In experiments on MgO (Fm-3m), the longitudinal speed of sound is 9.692 km/s (periclase, 298 K, isotropic average from single crystal, ultrasonic interferometry), the transverse speed of sound is 6.046 km/s (rock salt, 298 K, Hill average from single-crystal constants, ultrasonic pulse) and the Debye temperature is 946 K (limit as T approaches 0 K). At the BLYP level, MgO (Fm-3m) shows a v_L of 9.30 km/s, a shear-wave speed of 5.74 km/s and a Debye temp. of 875 K.
At the RPBE level, calcite-type BGaO3 (R-3c) shows a calculated E_gap of 3.5 eV.
In the lab, Al2Y (Fd-3m) shows a bulk modulus of 80 GPa. At the HSE06 level, cubic Laves phase Al2Y shows a bulk modulus K of 84 GPa.
Experimentally, PdSn2 (I41/acd) has a formation enthalpy of -150 kJ/mol (at 300 K, by direct drop calorimetry). At the HSE06 level, PdSn2 (I41/acd) shows an E_form of -0.4 eV/atom.
As measured, ClK (Fm-3m) has a volume of 30.94 Å³/atom (diffraction). At the revTPSS level, ClK shows a V/N of 32 Å³/atom.
At the RPBE level, C15 Laves phase TaV2 shows a spin magnetic moment of Ta of 0.00 μB and a spin magnetic moment of V of 0.00 μB.
Experimentally, Fe2O4Ti (spinel, Fd-3m) has a saturation moment per atom of 0.0514 μB. According to vdW-DF2, inverse spinel Fe2O4Ti (Imma) has a magnetization M of 0.0 μB per atom.
As measured, HfN (Fm-3m) has a shear modulus of 174 GPa (rock salt), a Young's modulus of 530 GPa (fcc), a Poisson's ratio of 0.28 (sound velocity), a C11 of 679 GPa (295 K, neutron scattering) and a C12 of 119 GPa (295 K, neutron scattering). According to OFR2, rock-salt HfN (Fm-3m) has a rigidity modulus μ of the isotropic aggregate of 160 GPa, an orientation-averaged Young's modulus of 407 GPa, a Poisson's ratio of a randomly oriented polycrystal of 0.267, an elastic constant C11 of 628 GPa, an elastic constant C12 of 123 GPa and an elastic constant C13 of 123 GPa.
Experiment gives SSn (Pnma) a = 11.19, b = 3.98, c = 4.33 Å (295 K, synchrotron powder XRD, on the paper's own axes). According to vdW-DF-cx, alpha-SSn (Pnma) has a lattice constant a of 11.142 Å, a cell parameter along the b axis of 3.998 Å and a c of 4.253 Å.
When AsIn (F-43m) is measured, the volume is 27.79 Å³/atom (diffraction). According to r2SCAN+D4, AsIn has a V/N of 28 Å³/atom.
When PbSe2Ta (P-6m2) is measured, a = 3.45, c = 9.35 Å (alpha phase, hexagonal, X-ray diffraction). At the r2SCAN0 level, PbSe2Ta (P-6m2) shows a lattice constant a of 3.443 Å and a c of 9.371 Å.
Experiment gives ISbSe (Pnma) a band gap of 1.7 eV (powder, diffuse reflectance). At the B3LYP level, ISbSe (Pnma) (remark: it relaxed far from the starting structure) shows a calculated E_gap of 2.5 eV.
In experiments on AlPd2Zr (Fm-3m), a = 6.406 Å (polycrystal, powder XRD). According to r2SCANh, Heusler AlPd2Zr has a lattice constant a of 6.413 Å.
Experiment gives CuSe3Br (phase not stated) an optical gap of 2.0 eV (single crystal, 298 K, approximate value, spectral reflectance). According to revPBE, CuSe3Br (Pmna) (remark: it relaxed far from the starting structure) has a calculated E_gap of 0.9 eV.
When Au2Sc (I4/mmm) is measured, a = 3.508, c = 8.725 Å (MoSi2 type). At the vdW-DF3-opt2 level, Au2Sc (I4/mmm) shows a lattice constant a of 3.534 Å and a c of 8.744 Å.
According to rVV10, Mn2Ta (P6_3/mmc) has a spin magnetic moment of Ta of 0.02 μB and a spin magnetic moment of Mn of 0.91 μB.
According to LDA, skutterudite CeRu4Sb12 has an elastic constant C33 of 230 GPa, an elastic constant C44 of 51.2 GPa and an elastic constant C66 of 51.2 GPa.
At the revPBE+D3 level, tetragonal BiBrO (P4/nmm) (remark: without LO-TO splitting) shows a top zone-centre optical mode of 450 cm^-1.
At the PBE level, alpha-MoO3 (Pnma) (remark: it relaxed far from the starting structure; the highest polar mode's) shows a transverse optical phonon frequency at the Γ point of 1024 cm^-1.
When Be2SiO4 (R-3) is measured, the refractive index is 1.66 (rhombohedral, anisotropic) and the size of the birefringence is 0.016 (phenakite, single crystal, at 589 nm). According to r²SCAN, Be2SiO4 (R-3) (remark: of the electrons alone, at long wavelengths) has a refractive index (RI) of 1.66 and a birefringence Δn of 0.0144.
In experiments on Ba3P4S16Tb2 (Pbcn), the volume is 24.74 Å³/atom (293 K, diffraction). According to BLYP, Ba3P4S16Tb2 (Pbcn) has a V/N of 28 Å³/atom.
Experimentally, Pd3Ta (I4/mmm) has a = 3.88, c = 7.978 Å (D022). According to rVV10, D022 Pd3Ta has a lattice constant a of 3.957 Å and a c of 8.130 Å.
As measured, Ba2V4Te3O18 (C2/c) has a volume of 15.09 Å³/atom (293 K, diffraction). According to revPBE, Ba2V4Te3O18 (C2/c) (remark: it relaxed far from the starting structure) has a V/N of 18 Å³/atom.
Experimentally, YAg2 (I4/mmm) has a formation enthalpy of -79.8 kJ/mol (high-temperature direct synthesis calorimetry). At the optB86b-vdW level, YAg2 (I4/mmm) shows an E_form of -0.4 eV/atom.